1. TaNbAs2 (Imm2), +1% biaxial strain in the (001) plane, other dimensions held: PBEsol lowest optical phonon at the zone centre (negative if imaginary) 130.1 cm⁻¹
2. As₅Ga₃In₃Sb (Cm): GFN1-xTB (tight binding) lowest optical phonon at the zone centre (negative if imaginary) -29.13 cm⁻¹
3. LiO₂Sb (P4mm), under uniaxial strain of -1.6% in the [110] direction: rev-vdW-DF2 lowest optical phonon at the zone centre (negative if imaginary) 251.0 cm⁻¹
4. Mg₄O₅Zn (R3̄m): SevenNet-l3i5 (machine-learned potential) lowest optical phonon at the zone centre (negative if imaginary) 101.4 cm⁻¹
5. Mn₅Sn₂Ti (Amm2): PET-OMat-S (machine-learned potential) lowest optical phonon at the zone centre (negative if imaginary) 75.13 cm⁻¹
6. C₂InMn₆Zn (P4/mmm): MACE-MPA-0 (machine-learned potential) lowest optical phonon at the zone centre (negative if imaginary) 108.6 cm⁻¹
7. CuPt-ordered AlAs₂Ga (R3m), under uniaxial strain of +3% in the [0001] direction, other dimensions fixed: PBE lowest optical phonon at the zone centre (negative if imaginary) 69.22 cm⁻¹
8. SbAlPAs (P3m1): PBE lowest optical phonon at the zone centre (negative if imaginary) 43.85 cm⁻¹
9. FeSSe (Pmn2₁): PBE+rVV10L lowest optical phonon at the zone centre (negative if imaginary) 159.6 cm⁻¹
10. BNS₂Zr₄ (P3̄m1): PET-OMat-S (machine-learned potential) lowest optical phonon at the zone centre (negative if imaginary) 95.65 cm⁻¹
11. Al₂GaN₃ (I4̄m2): PBEsol lowest optical phonon at the zone centre (negative if imaginary) 211.3 cm⁻¹, mean electronic relative permittivity 4.988
12. α-quartz GeO2 (P3221): PBEsol lowest optical phonon at the zone centre (negative if imaginary) 120.3 cm⁻¹, mean electronic relative permittivity 3.176; vs experiment: GeO2 (P42/mnm): electronic permittivity = 4.1 (in the basal plane)
13. MgSb₂Si (P3m1): PBEsol lowest optical phonon at the zone centre (negative if imaginary) 22.17 cm⁻¹
14. GeSiTi₂ (Pmmm): PBE lowest optical phonon at the zone centre (negative if imaginary) 77.30 cm⁻¹
15. cubic antiperovskite AlLa₃N, pressure: 1 GPa: PBE+D3 lowest optical phonon at the zone centre (negative if imaginary) 69.08 cm⁻¹
16. Nb₃O₈Ti (Cmmm): SevenNet-0 (machine-learned potential) lowest optical phonon at the zone centre (negative if imaginary) 79.88 cm⁻¹
17. Al₄BiP₂Sb (Pmm2), under uniaxial strain of +2.4% in the [010] direction, other dimensions fixed: PBEsol lowest optical phonon at the zone centre (negative if imaginary) 45.01 cm⁻¹
18. wurtzite MgS (P6₃mc): PBEsol lowest optical phonon at the zone centre (negative if imaginary) 84.61 cm⁻¹, mean electronic relative permittivity 4.114, long-wavelength refractive index (mean over directions) 2.028, birefringence (extraordinary less ordinary index) 0.029; vs experiment: MgS (Fm-3m): refractive index = 2.271 (at 589 nm, 298 K); MgS (rock salt, Fm-3m): electronic permittivity = 5.1
19. Bi₂S₃ (R3̄m): PBE+D3(BJ) lowest optical phonon at the zone centre (negative if imaginary) 43.43 cm⁻¹
20. AlH₃ (R3̄c), under uniaxial strain of +2% in the [0001] direction: PBEsol lowest optical phonon at the zone centre (negative if imaginary) 281.4 cm⁻¹
21. Ag₂Se₄SrZr (Cmm2), keeping the SrAg₂ZrTe₄ lattice: PBE lowest optical phonon at the zone centre (negative if imaginary) 39.59 cm⁻¹
22. HfPtS₂Se₂ (Imm2): PBE lowest optical phonon at the zone centre (negative if imaginary) 32.69 cm⁻¹
23. Cu₂S (P4₃2₁2), under uniaxial strain of +1% in the [110] direction, other dimensions fixed: r2SCAN lowest optical phonon at the zone centre (negative if imaginary) 51.91 cm⁻¹
24. IrNi7Si4 (P-3m1): PET-OMat-S (machine-learned potential) lowest optical phonon at the zone centre (negative if imaginary) 65.85 cm⁻¹